formula, space group, case, method, remark, energy of formation [eV/atom], observed
LaAgO₃, "R3̄c, #167", initially R3c, SevenNet-l3i5 (machine-learned potential), -, -1.7, -
W₂SeTe₃, "P2₁/m, #11", -, r2SCAN, doubtful: it includes the strain energy of another functional's geometry, -0.2, -
magnesium titanate, "C2/c, #15", -, optB88-vdW, -, -3.3, "MgTiO3 (R-3): formation enthalpy -1573.6 kJ/mol, or -3.2619 eV/atom"
InGaSb2, Cm, Cm order with 39% unlike pairs, r2SCAN, doubtful: it includes the strain energy of another functional's geometry, -0.2, -
InGa3Te4, P3m1, -, LDA, -, -0.3, -
Ga₂NAs, "Cm, #8", -, WC, doubtful: it includes the strain energy of another functional's geometry, -0.1, -
WMoSe₄, "P6̄m2, #187", -, r2SCAN+rVV10, -, -0.7, -
Lu₂ScGa₉, "P3̄m1, #164", -, RPBE, -, -0.5, -
Zr₃Ta₃Pb₄, "Amm2, #38", -, PBE, doubtful, 0.3, -
Ba2RhVO6, Fm-3m, -, PBE+U, -, -2.5, -
ZrCd, "P4/nmm, #129", -, LDA, doubtful: it includes the strain energy of another functional's geometry, -0.1, -
CsCl-type TiAu, -, -, PET-OMat-S (machine-learned potential), -, -0.4, -
tetraindium tritelluride, "R3̄m, #166", -, PET-OMat-S (machine-learned potential), -, -0.3, "In4Te3 (Pnnm): formation enthalpy -0.3487 eV/atom (powder, 298.15 K, bomb calorimetry of the reaction with Te to InTe)"
Pb2SnSe2Te, Imm2, -, LAK, doubtful: it includes the strain energy of another functional's geometry, -0.4, -
TaSiC2, P63mc, -, LDA, -, 0.1, -
Sn₂Si₃C₄Ge, "P3m1, #156", -, rev-vdW-DF2, -, 0.2, -
SiC, P3m1, -, PET-OMAD-S (machine-learned potential), -, -0.1, "SiC (β, cubic, F-43m): formation enthalpy -65.3 kJ/mol (298 K)"
tetragonal hafnium oxide, -, -, PBE, -, -3.4, "HfO2 (monoclinic, P21/c): formation enthalpy -1144.7 kJ/mol (298 K)"
SnGeSi₂O₈, "Cmm2, #35", -, PBEsol, -, -2.2, -
Zn₃Ga₂O₆, "R3m, #160", -, PBE, doubtful: it includes the strain energy of another functional's geometry, -1.6, -
BaNi₂GeSn, "I4mm, #107", -, r2SCAN, doubtful: it includes the strain energy of another functional's geometry, -0.4, -
GaAlSb2, P-4m2, -, r2SCAN, doubtful: it includes the strain energy of another functional's geometry, -0.3, -
HfTiSe₂Te₂, "P3m1, #156", -, r2SCAN, doubtful: it includes the strain energy of another functional's geometry, -1.2, -
fluorite-type SiO2, Fm-3m, -, PBE, -, -1.5, "SiO2 (phase not stated): formation enthalpy -911 kJ/mol (298 K, crystalline)"
Ga₂B₂N₃As, "P6̄m2, #187", -, LDA, -, 0.1, -
TiPd2Te4Se2, P3m1, -, LDA, doubtful: it includes the strain energy of another functional's geometry, -0.5, -
beta-bismuth monoiodide, "C2/m, #12", -, PET-OMAD-S (machine-learned potential), doubtful: it includes the strain energy of another functional's geometry, -0.4, formation enthalpy -13.33 kcal/mol (298 K)
PbSi5C6, P3m1, -, SevenNet-l3i5+D3(BJ) (machine-learned potential), -, 0.1, -
B₂NSb, "R3m, #160", -, r2SCAN, -, 0.8, -
K₂CuCl₄, "P4/mmm, #123", -, optB88-vdW, not the ground state; doubtful: it includes the strain energy of another functional's geometry, -1.7, "K2CuCl4 (phase not stated): formation enthalpy -1104 kJ/mol (single crystal, 298.15 K)"
TiWO5, I4mm, -, LDA, doubtful: it includes the strain energy of another functional's geometry, -2.7, -
YPSe2Te2, P-6m2, -, PET-MAD-S 1.6 (machine-learned potential), doubtful: it includes the strain energy of another functional's geometry, -0.5, -